First-principles data

DFT (LDA) run on α-germanium(II) selenide (space group Pnma), free-standing 2D crystal, 1L finished: calculated minimum direct band gap = 0.817 eV [lab value: GeSe (Pnma): smallest direct gap 1.52 eV (nanostructure, 4 layers, diffuse reflectance)]
HSE06@PBE run on tetragonal ordered Na2S0.5Se0.5 (space group P4/mmm), (101) face, film 7.7 angstroms in thickness finished: calculated minimum direct band gap = 3.086 eV
PW91 run on rhombohedral BiIn2Sb (space group R3m), (11-20) face, film 9.5 angstroms in thickness finished: calculated minimum direct band gap = 0.461 eV
DFT-PBE run on CuPt-ordered GaP0.5As0.5 finished: calculated minimum direct band gap = 1.163 eV [lab value: GaP0.5As0.5 (alloy, F-43m): smallest direct gap 2.04 eV (polycrystal, 1e+17 carriers per cm³, 300 K, electroreflectance)]